Simulation summary

r2SCAN meta-GGA run on SnPtCdLi (F-43m) finished: a-axis length = 6.545 Å
r2SCAN meta-GGA run on MgTiO3 (C2/m), (001) surface, 12.7 Å film finished: surface energy per unit area = 0.7 J/m²
DFT (PBEsol) run on Sc4YN5 (I4/mmm), substitutional Zr on the Y site (Zr_Y), on 1 of 5 sublattice sites finished: electronic density of states near the Fermi level (within about 0.4 eV) = 0.069 states/eV per atom
DFT-LDA run on ordered TaAs0.5P0.5 (Pc) (remark: doubtful: it includes the strain energy of another functional's geometry) finished: formation energy referenced to the I41md phases of TaAs and TaP = 17.12 meV atom⁻¹
DFT (PBE) run on alpha′-Ga2S3 (010) (Cc), d_slab = 6.6 Å finished: IP = 6.1 eV
DFT-LDA run on Al2PtCo (010) (Pmc21), d_slab = 5.2 Å (remark: doubtful: it includes the strain energy of another functional's geometry) finished: surface energy per unit area = 1.9 J/m²
MACE-MPA-0 (machine-learned potential) run on Ni (Fm-3m), (110) surface, 11.0 Å film finished: surface energy per unit area = 3.3 J/m²; vs observed: Ni (Fm-3m): mean surface energy 2.28 J/m²
DFT (PBEsol) run on rock-salt ScN (001), d_slab = 8.9 Å finished: surface energy per unit area = 1.3 J/m²
DFT (PBE) run on La2WO6 (R-3) finished: atomic volume = 21 Å³ per atom; vs observed: La2WO6 (Pmn21): volume 15.04 Å³/atom (298 K, diffraction)
DFT (PBEsol) run on TiNbAlC (P-3m1), (10-10) surface, 5.3 Å film finished: electronic density of states near the Fermi level (within about 0.2 eV) = 0.759 states/eV per atom
HSE06@PBE run on ZrO2 (P42/nmc), (100) surface, 5.4 Å film finished: E_vac − E_CBM = 1.5 eV; vs observed: ZrO2 (phase not stated): electron affinity 2.4 eV
DFT (PBE) run on CdPbTe2 (11-20) (R-3m), d_slab = 9.0 Å finished: calculated lowest direct bandgap = 1.236 eV